Computed values

Q: What does r²SCAN+rVV10 give for Mg2Cr2S5 in No. 12?
A: The cell volume per atom is 18.1 Å³/atom.

Q: What does r2SCAN give for nickel beryllide in No. 198?
A: The cell volume per atom is 9.0 Å³/atom.

Q: What does r2SCAN give for Bi2O3 in R-3m?
A: The cell volume per atom is 17.3 Å³/atom.
As measured, Bi2O3 (P-421c) has a volume of 16.91 Å³/atom (diffraction).

Q: What does r²SCAN+rVV10 give for MgMn2Te3 in No. 119?
A: The cell volume per atom is 31.7 Å³/atom.

Task: estimate the r²SCAN+rVV10 result for Bi2Sb3P3 in No. 2.
Answer: cell volume per atom 27.9 Å³/atom

Task: estimate the r²SCAN+rVV10 result for NdAlBi2 in P-1.
Answer: cell volume per atom 27.9 Å³/atom

Q: What does r2SCAN give for K2Ba2Fe3Ru5As4P4 in No. 35 (ISPIN = 1)?
A: The cell volume per atom is 20.1 Å³/atom.

Task: estimate the r2SCAN result for Nb6Si in No. 12.
Answer: cell volume per atom 17.6 Å³/atom

Q: What does r²SCAN+rVV10 give for NbSeO4 in P1?
A: The cell volume per atom is 14.6 Å³/atom.

Task: estimate the r2SCAN result for Pt2MnGa in No. 139.
Answer: cell volume per atom 14.6 Å³/atom

Task: estimate the r²SCAN+U result for La2TbScO6 in No. 14 (ISPIN = 1).
Answer: cell volume per atom 14.4 Å³/atom

Q: What does r2SCAN give for Ba2SnO3 in No. 14?
A: The cell volume per atom is 21.1 Å³/atom.